DFT results

compound	symmetry	functional	formation enthalpy [eV atom⁻¹]	observed
SrGeF4	No. 63	r2SCAN	-3.1	-
RbPb2Br5	No. 140	HSEsol	-1.2	-
K2PdSb2	Cmcm	r2SCAN	-0.5	-
BaRu2O6	F222	r2SCAN	-1.6	-
YOCl	No. 166	r2SCAN+rVV10	-3.5	YOCl (P4/nmm): formation enthalpy -1005 kJ/mol (powder, 298 K, solution calorimetry in 4 N HCl)
Ca2CrNbO6	No. 14	r2SCAN+U	-3.1	-
ThTaN3	No. 167	r2SCAN	-1.7	-
Cs2CdCl4	No. 70	PBE	-1.7	Cs2CdCl4 (I4/mmm): formation enthalpy -1326 kJ/mol (powder, 298.1 K, solution calorimetry)
RbBaNiO3	C2/m	r2SCAN+U	-1.8	-
Mg3Ag	No. 221	r2SCAN	-0.1	-
NaRh4As3	P4/mmm	r2SCAN	-0.6	-
SiH2F2	No. 92	r2SCAN+D4	-1.7	-
LaSI	No. 166	r2SCAN+rVV10	-2.2	-
Li4Pd5O12	No. 15	r2SCAN	-1.0	-
KInAt4	No. 121	r2SCAN	-0.8	-
CsRh2As2	No. 139	r2SCAN	-0.7	-
PBr2Cl	P-1	r2SCAN+D4	-0.5	-
KMnFeAs2	No. 119	r2SCAN	-0.5	-
Zn(NO3)2·2H2O	No. 14	r2SCAN+rVV10	-0.8	formation enthalpy -1110.4 kJ/mol for Zn(NO3)2(H2O)2
Li8MgGe	R3m	PBE	-0.1	-
CsAuSe	No. 63	r2SCAN+rVV10	-0.9	-
TiV2Si4Sb2	No. 63	PBE	-0.4	-
PbSn3O8	No. 65	r2SCAN+rVV10	-1.7	-
Ti4Fe5Co7	No. 215	r2SCAN	-0.3	-